First-principles data

We ran PET-MAD-S 1.6+D3(BJ) (machine-learned potential) on orthorhombic AsGaInP (Pmm2, orthorhombic) (+1% (100) biaxial strain, out-of-plane dimension fixed) and found that its lowest optical phonon at the zone centre (negative if imaginary) is 75.57 cm⁻¹.
When monoclinic CoGe (C2/m) (+4.5% biaxial strain in the (001) plane, other dimensions held) is calculated with PBEsol, the density of states within about 0.2 eV of the Fermi level is 0.715 states/eV per atom.
When orthorhombic InPb2Se5Y (Cmc2_1, orthorhombic) is calculated with WC (remark: doubtful: it includes the strain energy of another functional's geometry), the energy of formation is -0.9 eV/atom.
When rhombohedral CoFe2Pd (R3m, rhombohedral) is calculated with PBE, the net moment is 1.9 μB/atom.
We ran PBE on Nd2Co3Al9 (Cmcm) and found that its lattice constant a is 12.86 Å, its lattice constant b is 7.544 Å and its lattice constant c is 9.483 Å.
When rhombohedral cesium oxide (R-3m, rhombohedral) (strained +1.5% in shear between [0001] and [1-100]) is calculated with PBE, the energy relative to the unstrained cell is 0.006 meV/atom and the shear stress is 0.003 GPa.
When Si (Pm-3m) is calculated with vdW-DF-cx, the volume is 16 Å³/atom. Measurements on Si (Fd-3m) find a volume of 20.02 Å³/atom (diffraction).
When trigonal HgNSbZr (P3m1, trigonal) is calculated with MS2, the computed band gap is 0.0 eV.
We ran PBE on cubic Ag2CuSn (Fm-3m, cubic) and found that its volume is 18 Å³/atom.
When trigonal CNVW (P3m1, trigonal) (same cell size and shape as NbWCN) is calculated with PBEsol, the density of states within about 0.2 eV of the Fermi level is 0.192 states/eV per atom, the mean Fermi velocity is 2.519 10⁵ m/s, the Drude plasma energy (mean over directions) is 1.726 eV, the Drude plasma energy (in the basal plane) is 1.721 eV, the Drude plasma energy (along c) is 1.735 eV and the resistivity times mean free path, ρλ (mean over directions) is 48.23 10⁻¹⁶ Ω m².
When CdZn2S3 (P3m1) (-2.4% uniaxial strain along [1-100]) is calculated with r2SCAN, the mean transverse strain is 0.761 %.
We ran PET-OMat-S (machine-learned potential) on NiCu2Ag (P4/mmm) and found that its elastic constant C44 is 77.37 GPa, its Poisson's ratio (Hill average) is 0.350, its longitudinal speed of sound in a polycrystal is 4.668 km/s, its transverse speed of sound in a polycrystal is 2.241 km/s and its elastic Debye temperature is 319.3 K.
We ran PET-MAD-S 1.6+D3(BJ) (machine-learned potential) on Mg3S2Se (P3m1) and found that its volume is 23 Å³/atom.
When NbMo (Cmmm) (+0.75% shear strain between [010] and [100]) is calculated with TPSS, the density of states within about 0.2 eV of the Fermi level is 0.637 states/eV per atom and the mean Fermi velocity is 7.482 10⁵ m/s.
When In3ScO6 (R-3) (R-3 order with 12% unlike pairs) is calculated with LDA (remark: doubtful: it includes the strain energy of another functional's geometry), the energy of formation is -2.4 eV/atom.
We ran PBEsol on orthorhombic AuGa3 (Amm2, orthorhombic) (strained +1.5% in shear between [010] and [100]) and found that its mean distance to the nearest neighbour is 2.686 Å, its shortest distance from Ga to its first shell of neighbours is 2.678 Å and its longest distance from Ga to its first shell of neighbours is 3.056 Å.